{"formula": "monoclinic MgScPt", "sg": "#11", "xc": "PET-MAD-S 1.6 (machine-learned potential)", "volume per atom [A^3/atom]": 18.5}
{"formula": "orthorhombic Ti2TaAl3", "sg": "#65", "xc": "GGA-PBEsol", "E_f [eV/atom]": -0.36}
{"formula": "tetragonal TiMo2Ru", "sg": "#139", "xc": "PET-MAD-S 1.6 (machine-learned potential)", "remark": "without LO-TO splitting", "maximum zone-center phonon frequency (no LO-TO splitting) [cm⁻¹]": 280}
{"formula": "orthorhombic Mo2RhCo", "sg": "#47", "case": "uniaxial strain ε = +1.2% along [001]", "xc": "GGA-PBEsol", "density of electronic states g(E) within roughly 0.2 eV on either side of the Fermi level [states/eV per atom]": 0.631, "mean carrier speed at the Fermi energy [10⁵ m/s]": 4.787, "strain energy [meV atom⁻¹]": 2.720, "uniaxial stress (tension positive) [GPa]": 5.321}
{"formula": "tetragonal CdY2Ag", "sg": "#123", "case": "biaxially strained by +2.4% in the (001) plane", "xc": "r²SCAN", "density of electronic states g(E) within roughly 0.2 eV on either side of the Fermi level [states/eV per atom]": 0.724, "mean carrier speed at the Fermi energy [10⁵ m/s]": 4.074, "mean in-plane stress (negative in compression) [GPa]": 2.179}
{"formula": "orthorhombic Be2PN3", "sg": "#36", "case": "uniaxial strain ε = +1.5% along [001]", "xc": "MACE-MPA-0 (machine-learned potential)", "volume per atom [A^3/atom]": 8.0}
{"formula": "cubic Ti2RuRh", "sg": "#225", "xc": "r²SCAN", "E_f [eV/atom]": -0.80}
{"formula": "monoclinic Cs5H3F2", "sg": "#12", "xc": "r2SCAN+SOC", "calculated band gap Eg [eV]": 3.26}
{"formula": "tetragonal ZrTaAu", "sg": "#129", "xc": "HSE", "density of electronic states g(E) within roughly 0.4 eV on either side of the Fermi level [states/eV per atom]": 0.639}
{"formula": "tetragonal Co3Zn", "sg": "#123", "xc": "GGA-PBEsol", "polycrystalline longitudinal sound velocity [km s⁻¹]": 5.810, "polycrystalline shear wave velocity [km s⁻¹]": 3.053, "θD from elastic constants [K]": 457.5}
{"formula": "monoclinic Ba2ZnCdSn2", "sg": "#12", "xc": "SOGGA", "remark": "doubtful: it includes the strain energy of another functional's geometry", "mixing enthalpy with respect to P63/mmc BaZnSn and P63/mmc BaCdSn [meV atom⁻¹]": 4.883}
{"formula": "HfZrNbN2", "sg": "R3m", "xc": "PET-OMAD-S (machine-learned potential)", "E_f [eV/atom]": -1.49}
{"formula": "tetragonal BaSrCa2Sb2O", "sg": "#107", "case": "biaxially strained by -2.4% in the (001) plane", "xc": "PBEsol0", "calculated band gap Eg [eV]": 1.70}
{"formula": "tetragonal Mn3ReGa4Si4", "sg": "#107", "xc": "r2SCAN+rVV10", "calculated band gap Eg [eV]": 0.52}
{"formula": "hexagonal Rb4Na2AsP", "sg": "#187", "xc": "GGA-PBEsol", "remark": "doubtful: the gap is so narrow that the bands may be inverted", "directionally averaged hole effective mass (harmonic mean) [mₑ]": 0.850}
{"formula": "rhombohedral SiP", "sg": "#166", "xc": "LAK", "calculated minimum direct band gap [eV]": 2.557, "measured": "SiP (Cmc21): band gap = 1.71 eV"}